Simulation summary

| crystal | space group | system | theory | remark | result | expt. |
|---|---|---|---|---|---|---|
| Cs2ZrCl6 | Fm-3m | - | LAK | - | volume 31.2 Å³/atom | volume = 31.50 Å³/atom (diffraction) |
| InAl2N3 | P3m1 | - | PET-OMat-S (machine-learned potential) | - | mean lattice thermal conductivity at 300 K 70.36 W/(m K); lattice thermal conductivity across the c axis at 300 K 85.99 W/(m K); lattice thermal conductivity along the c axis at 300 K 39.11 W/(m K); mean lattice thermal conductivity at 300 K with a single isotope of each element 70.81 W/(m K) | - |
| CuIrTa2 | I4/mmm | - | PBEsol | - | volume 15.1 Å³/atom | - |
| hexagonal SnPt | - | - | PBEsol | - | volume 20.0 Å³/atom | volume = 19.81 Å³/atom (diffraction) |
| BeCd2SeTe2 | I-4m2 | - | PBEsol | - | density 5.623 g/cm³; mean distance to the nearest neighbour 2.559 Å; lattice constant a 4.242 Å; lattice constant c 18.65 Å; mean distance from the Be site to its 4 nearest neighbours 2.485 Å | - |
| AlB2P2As | I-4m2 | - | WC | without LO-TO splitting | highest zone-center phonon frequency 693 cm-1 | - |
| B3 aluminium phosphide | - | -1.2% biaxial strain in the (001) plane | PBEsol+D3(BJ) | - | energy relative to the unstrained cell 2.369 meV/atom; mean in-plane stress, positive in tension -1.567 GPa | - |
| Al2MoTi | I4/mmm | - | r2SCAN | - | calculated band gap 0.00 eV | - |